Calculated properties

[LDA (VWN)] metallic lithium (Im-3m, No. 229): electronic DOS in a window of about ±0.2 eV centered on the Fermi energy = 0.492 states/eV per atom, average v_F = 8.193 10⁵ m/s
[DFT-PBE] tantalum zirconium sulfide (TaZrS4) (P2/m, No. 10): electronic DOS in a window of about ±0.2 eV centered on the Fermi energy = 0.362 states/eV per atom
[DFT-PBE] rhenium molybdenum selenide (ReMoSe4), 2D form: electronic DOS in a window of about ±0.2 eV centered on the Fermi energy = 0.476 states/eV per atom
[DFT-PBE] Ni (Fm-3m): electronic DOS in a window of about ±0.2 eV centered on the Fermi energy = 1.695 states/eV per atom, average v_F = 2.759 10⁵ m/s, degree of spin polarisation around E_F = -79.49 %, largest on-site spin moment = 0.627 μB, orientationally averaged unscreened plasma frequency = 6.980 eV, ⟨ρλ⟩ (orientational average) = 4.163 10⁻¹⁶ Ω m² [lab value: ordered moment = 0.6 μB (for Ni, reduced to saturation at 0 K), plasma energy = 4.9 eV; Ni (Fm-3m): product of resistivity and mean free path = 18.3 10⁻¹⁶ Ω m² (film, 295 K, by Fuchs' model, Fuchs-Sondheimer fit of resistivity against thickness)]